Computed values

Ca2RhAgN (P4/mmm); SG4; density of states within about 0.2 eV of the Fermi level: 0.420 states/eV per atom
tetragonal CaCu2In (P4/mmm); GAM; elastic Debye temperature: 272.7 K
hexagonal Ti2CuPtGa2 (P-6m2); PBEsol; lowest optical phonon at the zone centre (negative if imaginary): 81.19 cm⁻¹
rhombohedral FrLuSe2 (R-3m); r2SCAN (remark: without LO-TO splitting); top optical phonon: 169 cm-1
monoclinic ScNbO4 (C2/m); r2SCAN; lowest optical phonon at the zone centre (negative if imaginary): 83.51 cm⁻¹
tetragonal ScZrZnCd (I4/mmm); PBEsol; volume: 19.5 Å³/atom
tetragonal CaMgGe2Al (I-4m2); LDA; density of states within about 0.2 eV of the Fermi level: 0.328 states/eV per atom
MgTe (F-43m); PET-OMat-S (machine-learned potential); volume: 34.5 Å³/atom; vs measured: MgTe (P63mc): volume 33.00 Å³/atom (diffraction)